Simulation summary

Calculations on Ga2Al3P3As2 (R3m) (-1.5% biaxial strain in the (0001) plane) with PBE yield a lattice constant a of 3.899 Å, a c lattice constant of 48.84 Å, a calculated density of 3.589 g/cm3, an average nearest-neighbour interatomic distance of 2.396 Å, a shortest Ga–neighbor distance in the first coordination shell of 2.384 Å and a longest center-to-vertex distance in the Ga coordination polyhedron of 2.480 Å.
Calculations on ordered TiNiGe0.5Si1.5 (#6) with PBEsol yield an electronic DOS in a window of about ±0.2 eV centered on the Fermi energy of 0.572 states/eV per atom.
Calculations on ordered Ta0.4Nb0.6C (#166) (+1% biaxial strain in the (0001) plane, other dimensions held) with PET-OMat-S (machine-learned potential) yield an energy relative to the unstrained structure of 4.675 meV per atom and an average in-plane stress (tensile positive) of 6.437 GPa.
With AM05, we obtain for MnCoNi6 (#25) (+4.5% uniaxial strain along [001]) an electronic DOS in a window of about ±0.2 eV centered on the Fermi energy of 1.191 states/eV per atom, a spin polarisation of the electronic states near the Fermi level of -60.13 % and a largest local magnetic moment (spin contribution) of 3.237 μ_B.
Calculations on Ta2NbN3 (#174) (+1% biaxial strain in the (0001) plane, other dimensions held) with PBEsol yield an average nearest-neighbour interatomic distance of 2.088 Å, a shortest Ta–neighbor distance in the first coordination shell of 2.046 Å and a longest center-to-vertex distance in the Ta coordination polyhedron of 2.162 Å.
With LAK, we obtain for ordered LuGa0.5Al0.5O3 (#8) (remark: doubtful: it includes the strain energy of another functional's geometry) an enthalpy of formation of -3.24 eV/atom.
With PBEsol, we obtain for HfVNbN3 (#44) (at 16 GPa) an electronic DOS in a window of about ±0.2 eV centered on the Fermi energy of 0.441 states/eV per atom.
Calculations on marcasite-type ruthenium diantimonide (#58) (+1.5% biaxial strain in the (100) plane, other dimensions held) with PET-OMat-S (machine-learned potential) yield a lowest Γ-point phonon frequency excluding acoustic modes (imaginary reported as negative) of 86.40 cm-1.
Calculations on NiFe (#166) (-0.5% uniaxial strain along [0001]) with PBE yield a magnetization M of 1.60 μB/atom. In the lab, unstrained Fe0.5Ni0.5 (alloy, Fm-3m) shows a saturation moment per atom of 1.56 μB (single crystal, 300 K, disordered, volume magnetization).
With PBEsol, we obtain for Sc2GaN3 (#12) a cell volume per atom of 10.7 Å³ per atom.
Calculations on TaMo (#65) (+1.5% biaxial strain in the (100) plane) with PET-OMat-S (machine-learned potential) yield a lowest Γ-point phonon frequency excluding acoustic modes (imaginary reported as negative) of 154.4 cm-1.
With PBE+D3(BJ), we obtain for delta-gallium monoselenide (#186) a B_0 of 32 GPa. Measurements on GaSe (P-6m2) find a bulk modulus of 34 GPa (give or take 2, by compression).
With SevenNet-l3i5 (machine-learned potential), we obtain for ZnIn2SnO6 (#148) an enthalpy of formation of -1.47 eV/atom.
With r2SCAN, we obtain for 4H-carborundum (#186) (-1.2% biaxial strain in the (0001) plane) an effective mass of electrons of 0.34 m0. Measurements on unstrained SiC (4H, P63mc) find an electron mass of 0.36 m_e (300 K).
With LDA, we obtain for PdNi3Ge2Si2 (#6) (+0.75% biaxial strain in the (010) plane) an electronic DOS in a window of about ±0.2 eV centered on the Fermi energy of 0.309 states/eV per atom.
With PBE+D3(BJ)+U, we obtain for rock-salt copper monochloride a total energy per atom referenced to the wurtzite (B4) structure of 76.23 meV per atom.
Calculations on wolframite-type ScNbO4 (P2/c) (on the lattice of YNbO4) with r2SCAN yield a calculated minimum direct band gap of 3.579 eV. In experiments on unstrained ScNbO4 (monoclinic wolframite-type, P2/c), the band gap is 4.8 eV (powder, UV-vis diffuse reflectance).
With PBEsol, we obtain for GaBP2 (#160) (+0.5% uniaxial strain along [0001]) (remark: without LO-TO splitting) a highest phonon wavenumber at q = 0 (without LO–TO splitting) of 716 cm-1.
With HSE06@PBE, we obtain for silver hydrogen difluoride (#166) (at 8 GPa) a calculated minimum direct band gap of 3.692 eV.
With PBE, we obtain for antiperovskite Cr3GaN (-2.4% biaxial strain in the (001) plane) an electronic DOS in a window of about ±0.2 eV centered on the Fermi energy of 0.989 states/eV per atom, an energy relative to the unstrained structure of 23.61 meV per atom and an average in-plane stress (tensile positive) of -14.62 GPa.
Calculations on CaZrIr6Si4 (#191) with WC yield an electronic DOS in a window of about ±0.4 eV centered on the Fermi energy of 0.357 states/eV per atom.
Calculations on Li4CuMnO4 (#10) with HSE03 yield a largest local magnetic moment (spin contribution) of 2.967 μ_B.
With Tersoff (force field), we obtain for GeSi3 (C2/m) (+0.75% uniaxial strain along [100]) an energy relative to the unstrained structure of 0.584 meV per atom and an applied uniaxial stress (σ > 0 for tension) of 1.201 GPa.
Calculations on LiSrTiH6 (F-43m) (-2% uniaxial strain along [111]) with RPBE yield a largest local magnetic moment (spin contribution) of 0.729 μ_B.
With r2SCAN, we obtain for RuNiGe2 (Pmn21) (at 5 GPa) a longest center-to-vertex distance in the Ni coordination polyhedron of 2.558 Å and a ΔV/V_0 of -2.633 %.
With PW91, we obtain for a 2D sheet of ordered TiCl1.5Br1.5 a largest local magnetic moment (spin contribution) of 0.793 μ_B.
With PBEsol, we obtain for θ-TaN (P-6m2) (-1% biaxial strain in the (0001) plane) a lattice constant a of 2.894 Å, a c lattice constant of 2.882 Å, a calculated density of 15.49 g/cm3, an average nearest-neighbour interatomic distance of 2.206 Å, a shortest N–neighbor distance in the first coordination shell of 2.206 Å and a longest center-to-vertex distance in the N coordination polyhedron of 2.206 Å. As measured, unstrained TaN (WC type, P-6m2) has a = 2.936, c = 2.886 Å. As measured, unstrained TaN (hexagonal) has a density of 14.36 g/cm³ (X-ray density).
Calculations on rutile ZnF2 (P42/mnm) with SevenNet-0 (machine-learned potential) yield a cell volume per atom of 12.2 Å³ per atom. When it is measured, the volume is 11.55 Å³/atom (diffraction).
With MACE-MPA-0 (machine-learned potential), we obtain for ordered Sc0.5In0.5N (#166) (-2% biaxial strain in the (0001) plane) an energy relative to the unstrained structure of 13.27 meV per atom and an average in-plane stress (tensile positive) of -9.074 GPa.
Calculations on Sn3SeTe2 (#12) (-1.6% uniaxial strain along [010]) with PBEsol yield a calculated band gap E_g of 0.00 eV.
Calculations on brannerite-type zinc metavanadate (#12) (at 4 GPa) with HSE06 yield a calculated minimum direct band gap of 3.535 eV. Measurements on ZnV2O6 (C2/m) at ambient pressure find a smallest direct gap of 2.6 eV (powder, diffuse reflectance).
Calculations on Ag2PdAl (#156) (at 2.5 GPa) with r2SCAN yield an electronic DOS in a window of about ±0.2 eV centered on the Fermi energy of 0.348 states/eV per atom.